Calculations on Hf2Zr2GaSi [C2] with r²SCAN yield a B0 of 127 GPa.

With HSE, we obtain for substitutional arsenic on the sulfur site (site 3 of 3) in ZrPtS3Te [P3m1] (doped with 16.7% arsenic) a theoretical energy gap between occupied and unoccupied states of 0.000 eV.

With GGA-PBEsol, we obtain for the (010) surface of Al5As2Sb3 [Cm] (8.4 Å film) an E_vac − E_VBM of 5.1 eV.

Measurements on ScVO4 (I41/a) find a highest zone-centre phonon of 826.1 cm⁻¹ (powder, Raman). Calculations on scandium vanadate [P2/c] with PET-OMat-S (machine-learned potential) (remark: without LO-TO splitting) yield a top zone-centre optical mode of 798 1/cm.

Calculations on substitutional aluminum on the gallium site (next to 8 Ta) in Ta6Ga5 [P63/mmc] (substitution level 1/20) with r²SCAN yield an energy of substitution of 0.1 eV.

With GGA-PBEsol, we obtain for a neutral Ge vacancy in Ca2RhGeSn [C2/m] (30-atom cell, from the pure elements) a formation energy E_f of 2.7 eV.

Calculations on a neutral gold antisite on the aluminum site in Hf3Au2Al [Fd-3m] (vs. pure elements, 24 atoms/cell) with r2SCAN+SOC yield a formation energy E_f of 0.9 eV.

Calculations on PtPd2Al [Fmmm] with r²SCAN yield a lattice parameter a of 7.570 Å, a b of 7.705 Å and a length of lattice vector c of 8.028 Å.